First-principles data

At the r2SCAN level, NbAu5 (Cmmm) (uniaxial [001] strain of -2.4%, laterally clamped) shows a frequency of the lowest Γ-point optical mode (negative values denote imaginary frequencies) of 57.77 cm⁻¹.
At the HSEsol level, YCo3B2 (P6/mmm) (under 5 GPa) shows a near-Fermi-level density of states (DOS, window half-width ≈ 0.2 eV) of 0.297 states/eV per atom.
According to HISS, BN (F-43m) (+2.4% [001] uniaxial strain) (remark: without LO-TO splitting) has a highest optical phonon frequency at Γ of 1097 cm⁻¹. Experiment gives unstrained BN (zinc blende (cubic), F-43m) a highest zone-centre phonon of 1056 cm⁻¹ (Raman scattering).
According to r2SCAN, Si (C2/m) (+1.5% (001) biaxial strain) has a strain energy Es of 4.950 meV atom⁻¹ and an avg. in-plane stress (+ = tension) of 2.490 GPa.
According to rSCAN, TaW2N3 (R32) has a computed bandgap energy of 0.00 eV.
According to MACE-MPA-0 (machine-learned potential), CdSnGeZnSe4 (Pm) has a formation energy from the elements of -0.45 eV atom⁻¹.
According to PET-OMat-S (machine-learned potential), Hg2Ge2N3As (C2) has a frequency of the lowest Γ-point optical mode (negative values denote imaginary frequencies) of 42.46 cm⁻¹.
At the r2SCAN level, YGa2 (P6/mmm) shows an atomic volume of 20.8 Å^3/atom. In the lab, it shows a volume of 21.10 Å³/atom (diffraction).
According to PET-OMat-S (machine-learned potential), Ga4AlAs2P3 (Imm2) (remark: without LO-TO splitting) has a highest optical phonon frequency at Γ of 411 cm⁻¹.
At the r2SCAN level, MgLaCd2 (R-3m) (at the lattice parameters of MgLaAg2) shows a c-axis resistivity scaling figure of merit (ρ0λ) of 12.73 10⁻¹⁶ Ω m².
At the PBEsol level, tetragonal Cu2HgI4 (+3% [001] uniaxial strain) (remark: without LO-TO splitting) shows a highest optical phonon frequency at Γ of 152 cm⁻¹.
At the HISS level, CdGeN2 (I-4m2) (remark: without LO-TO splitting) shows a highest optical phonon frequency at Γ of 1038 cm⁻¹.
At the PBEsol level, WS3 (P6/mmm) shows an atomic volume of 27.3 Å^3/atom.
At the WC level, LaIrSn3 (I4mm) shows a near-Fermi-level density of states (DOS, window half-width ≈ 0.2 eV) of 0.354 states/eV per atom.
According to r2SCAN, Ca6InGaO2 (Fm-3m) (under 2 GPa) has a lattice parameter along the a axis of 9.523 Å, a calculated density of 3.515 g/cm^3, a ⟨dNN⟩ of 2.578 Å, a shortest Ca–neighbor distance in the first coordination shell of 2.381 Å, a maximum first-shell bond length around calcium of 2.381 Å and a (V − V0)/V0 of -3.325 %.
At the PET-OMat-S (machine-learned potential) level, PtZn2Cu (Cmmm) shows a bulk modulus of 142 GPa.
According to MS-PBEl, Mg2HgCd2S5 (I-4m2) (at 1.5 GPa) has an atomic volume of 24.3 Å^3/atom.
According to r2SCAN, CsKNaP (P-3m1) has a frequency of the lowest Γ-point optical mode (negative values denote imaginary frequencies) of 40.45 cm⁻¹.
According to PET-OMAD-S (machine-learned potential), Li2PdAl (F-43m) has a formation energy from the elements of -0.51 eV atom⁻¹.
According to r2SCAN, YHf2B6 (P6/mmm) has an electrical resistivity at 300 K of 7.5 uOhm cm.
According to HSE06, CuAu5As2 (I4/mmm) has a computed bandgap energy of 1.37 eV.
At the r2SCAN level, Ba3Sc2ZrO9 (P-3m1) (+4.5% (11-20) biaxial strain) shows an atomic volume of 15.5 Å^3/atom.
At the HSE06 level, Au4SnSb (P4mm) shows a near-Fermi-level density of states (DOS, window half-width ≈ 0.4 eV) of 0.269 states/eV per atom.
At the HSE06 level, Ca4TaNbN6 (C2) shows an effective mass of electrons of 0.51 m₀.
At the HSE06 level, CdAlSiN3 (P21) (-1.5% (100) biaxial strain) shows a frequency of the lowest Γ-point optical mode (negative values denote imaginary frequencies) of 117.8 cm⁻¹.
At the mTASK level, Cu2InGaSe4 (I-4) shows a computed bandgap energy of 0.81 eV.
According to r2SCAN, PtRhSi (F-43m) has an atomic volume of 14.8 Å^3/atom.
At the LAK level, Ba4MgSn (P4/mmm) shows a computed bandgap energy of 0.00 eV.
According to HSE06, RuRh3 (Cmmm) has a computed bandgap energy of 0.00 eV.
At the PET-OMAD-S (machine-learned potential) level, Cd3STe2 (Imm2) shows a frequency of the lowest Γ-point optical mode (negative values denote imaginary frequencies) of 33.04 cm⁻¹.
According to HSE06, Hg2MnZnS2Se2 (P1) (-1.5% (001) biaxial strain) has a total magnetic moment per atom of 0.00 μB/atom.
According to HSE06, CsLiCl2 (P4/nmm) has an atomic volume of 28.9 Å^3/atom.